First-principles data

- CsCl-type HfCo: LDA (remark: not the ground state) ΔE_f -0.45 eV atom⁻¹ [measured: formation enthalpy = -85.7 kJ/mol (by direct synthesis calorimetry)]
- Sn3HfZn4O12 (P-1): GGA-PBEsol conduction-band effective mass 0.22 m_0
- TiZr5O3 (P31m): SCAN (remark: doubtful: it includes the strain energy of another functional's geometry) ΔE_f -1.94 eV atom⁻¹
- antiperovskite Ca3SnO (Pm-3m), +2.25% biaxial strain in the (110) plane: LDA atomic volume 21.6 Å³/atom [measured: unstrained Ca3SnO (Pm-3m): volume = 22.59 Å³/atom (diffraction)]
- Cu2RuSc2 (I4/mmm): r²SCAN+SOC DOS within ~0.2 eV of E_F 0.409 states/eV per atom
- L10 IrV: PET-OMat-S (machine-learned potential) ΔE_f -0.50 eV atom⁻¹
- AlInScN3 (P3m1): r²SCAN min. optical phonon freq. at Γ (imag. as negative) 136.1 1/cm, direction-averaged lattice contribution to the thermal conductivity at 300 K 8.892 W/(m K), κ_L perpendicular to c at 300 K 9.286 W/(m K), lattice thermal conductivity κ_L along c at 300 K 8.104 W/(m K), orientation-averaged phonon thermal conductivity at 300 K for isotopically pure material 8.897 W/(m K)
- Au2O3 (Fdd2): r²SCAN (remark: doubtful: two programs disagree under PBEsol) atomic volume 13.3 Å³/atom [measured: volume = 12.95 Å³/atom (diffraction)]
- GaSnKF6 (P312): GGA-PBEsol (remark: without LO-TO splitting) highest Γ-point phonon frequency 491 1/cm
- ordered Sc0.5Al0.5N (P3m1), +1% (11-20) biaxial strain: GLLB-SC calculated minimum direct band gap 5.718 eV
- RhKSe2 (R-3m): r²SCAN+SOC calculated E_gap 1.03 eV
- zinc-blende CoN, -4.5% strain applied along the [110] axis: PET-OMAD-S (machine-learned potential) (remark: without LO-TO splitting) highest Γ-point phonon frequency 646 1/cm
- AlIn3NP3 (Cm), strained +5.4% in shear between [001] and [010]: r²SCAN min. optical phonon freq. at Γ (imag. as negative) 58.94 1/cm
- D03 Mn3Ga (Fm-3m): HSE06 (remark: not the ground state) DOS within ~0.2 eV of E_F 0.514 states/eV per atom, spin polarisation of the electronic states near the Fermi level -58.46 %, maximum local spin moment 4.351 μB [measured: Mn3Ga (I4/mmm): ordered moment = 2 μB (powder, for Mn, neutron diffraction)]
- PbLi2GeTe2SSe (Cm): GGA-PBEsol compression modulus 21 GPa
- HgTa5 (P4/mmm): HSE06 atomic volume 18.6 Å³/atom